Computed values

Crystal	Symmetry	System	measured	Method	Volume [Å³/atom]
SrCu2O3	Pmmn	-	-	DFT (r2SCAN)	13
V6Mo3TiCr2	Immm	-	-	DFT (r2SCAN)	14
BiIn₄Ni	P4/mmm	-	-	HSE12s+SOC	25
CNTiV	R3m	at a pressure of 2.5 GPa	-	DFT-PBEsol	9
AuPSe₄	P1̄	-	-	r²SCAN+D3(BJ)	29
BaLaZn2Ge2	P-3m1	-	-	vdW-DF	27
CaGeSe₂	R3̄m	-	-	PET-MAD-S 1.6 (machine-learned potential)	25
HfP₂Ru₂Zr	P4̄m2	-	-	hybrid DFT (HSE06)	17
ordered Mg₀.₇₅Zn₀.₂₅O	Cmmm	-1% equibiaxial strain in (001)	-	DFT (LDA)	9
CuInTiZn	F4̄3m	-	-	BEEF-vdW	16
GaPd₂Pt	Fmmm	-	-	r²SCAN+SOC	15
AlGaIn₂P₂Sb₂	Cm	-	-	PET-MAD-S 1.6 (machine-learned potential)	27
α-quartz SiO2	P3221	at 12 GPa	SiO2 (P3121) at ambient pressure: volume = 12.56 Å³/atom (diffraction)	DFT-PBEsol	10
hcp ruthenium	P6₃/mmc	uniaxial strain ε = +1.5% along [0001]	unstrained Ru (P63/mmc): volume = 13.55 Å³/atom (diffraction)	hybrid DFT (HSE06)	13
ordered Zn₀.₆Hg₀.₄Te	R3m	-	-	DFT-PBEsol	30
Co3Al2Ge2	Immm	+1% biaxial strain in the (100) plane	-	CHGNet 0.3.0 (machine-learned potential)	13
Ba2AuSi	R3m	-	-	MS-B86bl	40
YScB4	Pmmm	1 + 1 superlattice	-	PET-OMAD-S (machine-learned potential)	11
Hg₃SeTe₃Zn	R3m	-	-	r²SCAN+D3(BJ)-ATM	32
BiTi₂	I4/mmm	-	-	hybrid DFT (HSE06)	20
CsKCa2P2	P4mm	-	-	PET-OMAD-S+D3(BJ) (machine-learned potential)	30
Al₂As₃Ga₂P	Fmm2	-	-	GFN1-xTB (tight binding)	22
SSc₂Se₃Sn	Cm	-	-	PET-OMat-S (machine-learned potential)	26
chalcopyrite ZnGeP2	I-42d	+1% biaxial strain in the (110) plane	unstrained ZnGeP2 (I-42d): volume = 20.05 Å³/atom (diffraction)	DFT-PBEsol	20
AuCl₆Zr	P1̄	-	-	optB88-vdW	25
cubic BAs	F-43m	-	volume = 13.63 Å³/atom (diffraction)	DFT-PBEsol	14
AgGaP2Se4S2	C2	-	-	r²SCAN+D3(BJ)	23
ordered AlP₀.₆₂₅Sb₀.₃₇₅	Pm	+0.75% equibiaxial strain in (010)	-	DFT-PBEsol	24
AlCa₃Ga₂La₃Si₃	C2	-	-	DFT-PBEsol	25
Os₃RuSe₈	R3̄	-	-	DFT (r2SCAN)	18
ZrCuSiAs-type LaZnAsO	P4/nmm	-	-	hybrid DFT (HSE06)	19
CNTi₂	Pnnm	-	-	HSEsol	10